In3Tl2LiF12 (P21/c) by r2SCAN+rVV10 → modulus of elasticity in shear 21 GPa, modulus of elasticity 52 GPa
Be4ZnSe5 (C2) by r2SCAN+rVV10 → modulus of elasticity in shear 50 GPa, modulus of elasticity 123 GPa
Ni4CaO8 (P63/mmc) by r2SCAN+U+rVV10 → modulus of elasticity in shear 59 GPa, modulus of elasticity 150 GPa
CuRbSe (Cmcm) by r2SCAN+rVV10 → modulus of elasticity in shear 8 GPa, modulus of elasticity 21 GPa
AlGa2Ta (I4/mmm) by r²SCAN → modulus of elasticity in shear 101 GPa, modulus of elasticity 245 GPa
Sc3Sb5O12 (I-43m) by r²SCAN → modulus of elasticity in shear 45 GPa, modulus of elasticity 114 GPa
Al2Co3Fe (P4/mmm) by r²SCAN → modulus of elasticity in shear 124 GPa, modulus of elasticity 306 GPa
Zr3N4 (Cmmm) by r²SCAN → modulus of elasticity in shear 133 GPa, modulus of elasticity 325 GPa; vs experimental value: Zr3N4 (Pnma): Young's modulus 171.5 GPa (film, mean of five paired hardness and modulus readings)